Computed values

DFT (r2SCAN) predicts that Sc₂Y₂GaN₅ (R3̄m) has a mean atomic volume of 12 A^3/atom.
DFT-PBEsol gives WMoRu5Ir (C2) a mean atomic volume of 14 A^3/atom.
SevenNet-0 (machine-learned potential) predicts that In₂AsSb (P4/nmm) (started as Pmmn) has a mean atomic volume of 28 A^3/atom.
DFT-PBEsol gives Sr₃Fe₂O₄I₂ (I4/mmm) a mean atomic volume of 19 A^3/atom.
SOGGA predicts that Nb4Zn3 (P6/mmm) has a mean atomic volume of 16 A^3/atom.
HSE06+D3 gives Kr (Fm3̄m) (at 6 GPa) a mean atomic volume of 31 A^3/atom.
DFT-PBEsol predicts that Nb₂Ga₃ (Cmcm) has a mean atomic volume of 16 A^3/atom.
PET-MAD-S 1.6 (machine-learned potential) gives Cr₄CP₃ (C2) (at 4 GPa) a mean atomic volume of 11 A^3/atom.
PET-OMat-S+D3(BJ) (machine-learned potential) gives Cu₄InGaAl₂S₈ (Amm2) a mean atomic volume of 19 A^3/atom.
r2SCAN+D4 predicts that C₁₈H₁₀Cl₂O₂S₂ (P1̄) (at 1.5 GPa) has a mean atomic volume of 10 A^3/atom. As measured, C18H10Cl2O2S2 (P-1) at ambient pressure has a volume of 11.20 Å³/atom (130 K, diffraction).
r2SCAN+rVV10 predicts that Pb₃CdSSe₃ (Imm2) has a mean atomic volume of 27 A^3/atom.
MACE-MPA-0 (machine-learned potential) gives Ga₂S₃ (Cm) (-0.8% uniaxial strain along [001]) a mean atomic volume of 25 A^3/atom. As measured, unstrained Ga2S3 (Cc) has a volume of 21.34 Å³/atom (294 K, diffraction).
PET-MAD-S 1.6 (machine-learned potential) predicts that tetragonal TiRh (-3% uniaxial strain along [001]) has a mean atomic volume of 15 A^3/atom. Experimentally, unstrained TiRh (P4/mmm) has a volume of 14.95 Å³/atom (diffraction).
AM05 predicts that chalcopyrite CdSiAs₂ (I4̄2d) has a mean atomic volume of 24 A^3/atom.
DFT (r2SCAN) predicts that HfPdSb (P6̄2m) (+0.5% biaxial strain in the (0001) plane) has a mean atomic volume of 20 A^3/atom.
DFT (LDA) gives GaAlBSb₃ (Cm) a mean atomic volume of 24 A^3/atom.
HISS predicts that Ti₃SbO₂ (P3̄m1) has a mean atomic volume of 13 A^3/atom.
DFT (r2SCAN) gives In4BNP4 (R3m) (-3.6% uniaxial strain along [0001]) a mean atomic volume of 20 A^3/atom.
DFT (r2SCAN) gives Fe₃InCd₂ (P4/mmm) a mean atomic volume of 16 A^3/atom.
DFT-PBEsol gives Cd₂Zn₃SeSTe₃ (Cm) (Cm order with 67% unlike pairs) a mean atomic volume of 27 A^3/atom.
PET-MAD-S 1.6 (machine-learned potential) gives WGe₂ (I4/mmm) a mean atomic volume of 15 A^3/atom.
DFT-PBEsol predicts that MoCrIr6 (P4/mmm) (-1.5% uniaxial strain along [100]) has a mean atomic volume of 14 A^3/atom.
DFT-PBEsol gives BeSnGe₂As₄ (I4̄2m) a mean atomic volume of 23 A^3/atom.
hybrid DFT (HSE06) gives BaC₂ (C2/m) a mean atomic volume of 23 A^3/atom.